Calculated properties

Formula & Space group & Case & Method & Remark & Result & expt. \\
\hline
TiSn$_2$ & No. 70 & (010) facet, t$_{film}$ = 7.3 Å & DFT-PBEsol & - & electron work function 4.07 eV & - \\
K$_2$H$_2$AlOF$_5$ & No. 63 & Pb dopant on an Al site (PbAl), 1/4 substitution & HLE17 & - & M$_{tot}$ per cell 1.013 μ_B; max. atomic spin moment m$_s$ 0.346 μ_B & - \\
TaWMo$_2$P$_4$ & No. 156 & (11$\bar{2}$0) facet, t$_{film}$ = 6.4 Å & DFT-HSE06 & - & mean density of states in a window of roughly ±0.2 eV centred on E$_F$ 0.533 states/eV per atom & - \\
In7As3Sb4 & R3m & Sn substituting for Sb (site 4 of 4), 8.33% Sn & r2SCAN+rVV10 & - & computed energy separation between the highest filled and lowest empty states 0.000 eV & - \\
wolframite-type MgMoO4 & P2/c & Ge substituting for O (next to 1 Mg and 2 Mo), 1 in 16 & DFT-r2SCAN & doubtful: two programs disagree under PBEsol & substitutional energy 6.07 eV & - \\
MgZrRh & Pnma & Cu substituting for Rh, 1 in 8 & DFT-HSE06 & - & mean density of states in a window of roughly ±0.4 eV centred on E$_F$ 0.483 states/eV per atom & - \\
RhPoBr & No. 12 & - & PET-MAD-S 1.6+D3(BJ) (machine-learned potential) & - & E$_{form}$ -0.48 eV per atom & - \\
RuCo$_2$Al$_3$ & No. 123 & (110) facet, t$_{film}$ = 8.2 Å & DFT-PBEsol & - & electron work function 4.88 eV & - \\
ordered CdS$_{0.2}$Se$_{0.4}$Te$_{0.4}$ & No. 8 & (010) facet, t$_{film}$ = 4.4 Å & DFT-HSE06 & - & computed E$_g$ 2.79 eV & - \\
Ti$_2$Pt$_6$Cu$_3$Ag & No. 8 & - & DFT-HSE06 & - & E$_{form}$ -0.61 eV per atom & - \\
B$_2$NP & No. 31 & (100) facet, t$_{film}$ = 4.3 Å & r2SCAN+D3(BJ)-ATM & - & conduction band minimum below the vacuum level 4.99 eV & - \\
post-perovskite NaCoF$_3$ & - & (110) facet, t$_{film}$ = 5.7 Å & DFT-PBEsol & - & surface energy γ 0.49 J/m² & - \\
La$_2$CoAg & No. 11 & (010) facet, t$_{film}$ = 8.9 Å & r2SCAN+rVV10 & - & electron work function 2.72 eV & - \\
BaCaCuAl & No. 160 & Ni dopant on an Al site (NiAl), 1/7 substitution & DFT-r2SCAN & - & unit-cell edge length a 4.359 Å; c-axis lattice parameter 24.12 Å; doped-site bond distance d$_{avg}$, averaged over the 3 nearest neighbours 2.489 Å; ΔV$_{atom}$/V$_{atom}$ -1.424 % & - \\
TiNi$_5$Cu$_2$ & No. 139 & neutral Cu vacancy (VCu), relative to the pure elements, supercell of 32 atoms & PET-OMat-S (machine-learned potential) & - & defect formation energy 1.50 eV & - \\
TiCoSi & No. 189 & Ni dopant on a Co site (NiCo), 1/9 substitution & optB88-vdW & - & mean density of states in a window of roughly ±0.4 eV centred on E$_F$ 0.717 states/eV per atom & - \\
TiCo$_2$Al$_2$ & No. 160 & (11$\bar{2}$0) facet, t$_{film}$ = 8.2 Å & mBEEF & doubtful: the cells may differ in a second way, such as a distortion that only some of them made, so their differences needn't come from the stated change & magnetic moment per atom 0.36 Bohr magnetons per atom & - \\
InGa$_6$N$_7$ & No. 146 & - & DFT-r2SCAN & - & unit-cell edge length a 8.555 Å; c-axis lattice parameter 7.928 Å & - \\
Cd$_6$SnSi$_5$P$_9$As$_3$ & No. 1 & two solute atoms near each other & SOGGA11 & doubtful: it includes the strain energy of another functional's geometry & defect pairing energy (negative when pairing is favourable) 0.030 eV & - \\
CsNa$_2$CuS$_2$ & No. 107 & neutral S vacancy (VS) (site 2 of 2), relative to the pure elements, supercell of 30 atoms & DFT-r2SCAN & - & defect formation energy 4.10 eV & - \\
AuAl & No. 140 & Zn dopant on an Al site (ZnAl), 1/16 substitution & PET-OMat-S (machine-learned potential) & - & substitutional energy 0.54 eV & - \\
Cu2ZrS3 & C2/m & (100) surface, 9.1 Å film & HSE06+BSE & - & E$_B$ of the lowest-lying direct exciton 0.694 eV; lowest dipole-allowed exciton energy 1.422 eV & - \\
stibioclaudetite (SbAsO3) & P21/c & Si substituting for Sb, 1 in 8 & MACE-MPA-0+D3(BJ) (machine-learned potential) & - & substitutional energy -1.31 eV & - \\
CrRh$_5$ & No. 65 & - & SevenNet-l3i5 (machine-learned potential) & - & Voigt–Reuss–Hill shear modulus 100.8 GPa; Young's modulus E in the Hill approximation 267.9 GPa; polycrystalline Poisson's ratio ν (Hill average) 0.328; longitudinal wave velocity of the polycrystalline aggregate 5.918 km s⁻¹; transverse acoustic velocity v$_T$ in polycrystalline form 2.991 km s⁻¹; Debye temperature (elastic) 415.1 K & - \\
aluminum arsenate & No. 4 & (100) facet, t$_{film}$ = 13.3 Å & DFT (LDA) & doubtful: it includes the strain energy of another functional's geometry & surface energy γ 2.01 J/m² & - \\
Fe5Co3Pd2 & P4/mmm & (101) surface, 10.8 Å film & DFT-r2SCAN & - & surface energy γ 2.39 J/m² & - \\
Ag$_2$SiSe$_3$ & No. 14 & (010) facet, t$_{film}$ = 3.4 Å & N12 & - & E$_{vac}$ − E$_{VBM}$ 5.29 eV & - \\
La$_3$PAs$_2$ & No. 71 & - & DFT (LDA) & - & computed E$_g$ 0.00 eV & - \\
K$_2$LiScCl$_6$ & No. 87 & (100) facet, t$_{film}$ = 10.3 Å & HISS & - & computed minimum vertical band gap 5.686 eV & - \\
Nb4N5 & I4/m & Na substituting for Nb, 6.25% Na & r2SCAN-L & - & mean density of states in a window of roughly ±0.4 eV centred on E$_F$ 0.203 states/eV per atom & - \\
manganese(II) bromide & No. 186 & neutral Mn vacancy (VMn), periodic cell with 24 atoms & DFT (LDA) & - & computed largest E$_g$ near the Fermi energy 0.565 eV; computed energy separation between the highest filled and lowest empty states 0.000 eV & MnBr2 (P-3m1): band gap 4.4 eV (film, 1 layer, 1.7 K, scanning tunnelling spectroscopy) \\
Li2InGaTe4 & I-4 & neutral Li-on-In antisite, 40-atom cell & DFT-HSE06 & - & computed largest E$_g$ near the Fermi energy 2.256 eV & - \\